According to PBEsol, hexagonal diamond Si has a calculated VBM–CBM gap of 0.3 eV. In experiments on it, the band gap is 1.2 eV (4-layer polytype, optical transmission).